## LiScZrON2 (Imm2)
r2SCAN+rVV10 results
formation enthalpy: -2.30 eV/atom

## Ta3CoB4 (P-6m2)
DFT-r2SCAN results
net magnetic moment μ: 0.00 Bohr magnetons per atom

## ZrCrAs (Pnma)
DFT-r2SCAN results
crystal density: 7.17 g/cm³
cohesive energy per atom: 4.82 eV/atom
N(EF): 0.27 per eV per atom

## MgFeVO4 (Imma)
DFT-HSE06 results
net magnetic moment μ: 0.43 Bohr magnetons per atom

## Mg2Ge2O4(O2) (C2)
DFT-r2SCAN results
V/N: 13.1 Å³/atom
measured: Mg2Ge2O4(O2) (C2/c): volume = 10.88 Å³/atom (293 K, diffraction)

## Al3O4(OH) (Cc)
DFT-r2SCAN results
shear elastic modulus: 101 GPa
elastic modulus (E): 248 GPa

## PtAu2CrO6 (Cmmm)
r2SCAN+U results
crystal density: 8.71 g/cm³
formation energy with respect to competing phases: 186 meV per atom
N(EF): 0.44 per eV per atom

## (111)-oriented Ca4TiAs4 surface (P-43n)
DFT-r2SCAN results
remark: may be polar
surface energy γ: 1.02 J m⁻²

## MnFeSi5 (P2/m)
DFT-r2SCAN results
crystal density: 4.54 g/cm³
formation energy with respect to competing phases: 71 meV per atom
cohesive energy per atom: 4.61 eV/atom
N(EF): 0.37 per eV per atom

## CoIr2S5 (C2/c)
r2SCAN+rVV10 results
maximum magnetic moment on an individual atom: 1.19 Bohr magnetons
μ0M: 0.09 T
absolute DOS spin polarization at EF: 100 %
ferromagnetic stabilization energy relative to the lowest competing magnetic order: 8 meV per magnetic atom

## Ca2VO3 (P-3m1)
r2SCAN+U results
calculated bandgap energy: 2.32 eV

## YFeAsO6 (P-1)
r2SCAN+U+rVV10 results
maximum magnetic moment on an individual atom: 3.85 Bohr magnetons
μ0M: 0.00 T
ferromagnetic stabilization energy relative to the lowest competing magnetic order: -247 meV per magnetic atom